crystal, symmetry, case, theory, remark, result, experimental value
rhombohedral aluminum monosulfide, No. 160, -, rev-vdW-DF2, -, heat of formation -0.96 eV/atom, -
triclinic CaNbO3, No. 2, -, r²SCAN, -, heat of formation -3.02 eV/atom, -
hexagonal Hf6Tl3C4, No. 187, -, r²SCAN, -, heat of formation -0.77 eV/atom, -
monoclinic H6Si2C2O3, No. 5, -, r2SCAN+rVV10, -, shear modulus μ 11 GPa; modulus of elasticity 26 GPa, -
B2 CaPd(110) surface, -, -, r²SCAN, -, vacuum work function 3.11 eV, -
RhSiP, Pmn21, -, r²SCAN, -, ρ 5.99 g/cm3; formation energy with respect to competing phases 123 meV per atom; cohesion energy 5.07 eV/atom; density of states at the Fermi level 0.18 per eV per atom, -
monoclinic RbAgZrTe2S, No. 11, -, r²SCAN, -, total magnetic moment per atom 0.00 μB per atom, -
orthorhombic LaYSiO4Te, No. 57, -, r²SCAN, -, ρ 5.90 g/cm3; formation energy with respect to competing phases 22 meV per atom; cohesion energy 6.50 eV/atom, -
La2(O2)3, R-3c, (0001) surface, r²SCAN, -, surface energy 0.89 J/m2, -
monoclinic ZnInAl2AsSe4, No. 5, -, r2SCAN+rVV10, -, volume per atom 24.7 Å3/atom, -
triclinic Ag3Al5S9, No. 1, spin polarisation off, r2SCAN+rVV10, -, ρ 3.44 g/cm3; cohesion energy 4.23 eV/atom, -
triclinic Pb15RhS32, No. 1, -, HSE06, -, maximum local moment m_max 0.41 Bohr magnetons; magnetization 0.01 T, -
orthorhombic CsCuZnHfS4, No. 40, -, HSE06, -, theoretical Eg 3.28 eV, -
NiZn3, I4/mmm, "(213) surface, no spin", r²SCAN, -, surface energy 1.37 J/m2, -
tetragonal Ni2VSn, No. 139, -, r²SCAN, -, volume per atom 16.0 Å3/atom, Ni2VSn (Fm-3m): volume 13.74 Å³/atom (diffraction)
monoclinic germanium arsenide(001) surface, No. 15, -, r²SCAN, -, surface energy 0.03 J/m2, -
tetragonal MgBe3Te4, No. 121, -, r2SCAN+rVV10, -, compression modulus 54 GPa, -
triclinic Ba8Al10O5(BO3)12, No. 2, -, HSE06, -, theoretical Eg 6.25 eV, -
orthorhombic Sn3O2F2, No. 36, -, HSE06, -, theoretical Eg 1.41 eV, -
triclinic Zn3BeAlAsS4, No. 1, -, r2SCAN with spin-orbit coupling, -, spin-orbit split-off energy ΔSO (r2SCAN) 0.133 eV; VB-edge spin splitting Δv from r2SCAN 8 meV; linear-in-k spin-splitting parameter of the valence band edge from r²SCAN 0.15 eV Å; r2SCAN Rashba fraction of the VBM spin texture 27 %; r²SCAN VB-edge uniaxial spin fraction 91 %, -
tetragonal Sc4Ru2ZnGa(113) surface, No. 123, -, r²SCAN, -, surface energy 1.67 J/m2, -
PuNi3-type YIr3, -, "neutral V_Ir, under iridium-rich conditions", r²SCAN, -, E_f 0.61 eV, -
tetragonal Li4Cu2SbAsS8, No. 81, V_Cu, "the study of a defect (r2SCAN, against HSE06's band edges)", -, "E_form (mid-gap Fermi level, growth conditions favoring the defect) 0.57 eV", -
orthorhombic ZnAlSbTe, No. 29, -, r2SCAN+rVV10, -, ρ 4.95 g/cm3; formation energy with respect to competing phases 16 meV per atom; cohesion energy 3.05 eV/atom, -
tetragonal TbNiRhAs2(112) surface, No. 129, -, RPBE, "on (112), C next to Rh, O to Ni and Tb", RPBE dissociative adsorption energy of CO2 (adjacent fragments) 0.01 eV, -
monoclinic BiO(AsO4), No. 15, (11-2) slab, "HSE06, as a correction to r2SCAN+rVV10", -, "HSE06 depth of the valence band maximum below the vacuum level 8.59 eV; EA (HSE06, most stable surface) 6.20 eV", -
monoclinic Li6InN3, No. 12, -, r²SCAN, -, "theoretical smallest direct band-gap energy Eg,dir 1.94 eV", -
rhombohedral ordered In1.5Al0.5O3, No. 148, -, HSE06, -, heat of formation -1.99 eV/atom, -
rhombohedral Ca6Mg2Sb2Te5, No. 166, -, HSE06, -, theoretical Eg 1.75 eV, -
trigonal BiW2Se4Br3(2-1-12) surface, No. 149, -, r²SCAN, -, surface energy 0.55 J/m2, -
monoclinic Pb2Ti3O8(100) surface, No. 12, -, the study of adsorption in HSE06+D4 (starting from r2SCAN+rVV10's structures), -, ΔE_ads(CO) at the HSE06-D4 level -0.26 eV, -
cubic Pt2HfIn(331) surface, No. 225, -, PBEsol, -, surface energy 1.47 J/m2, -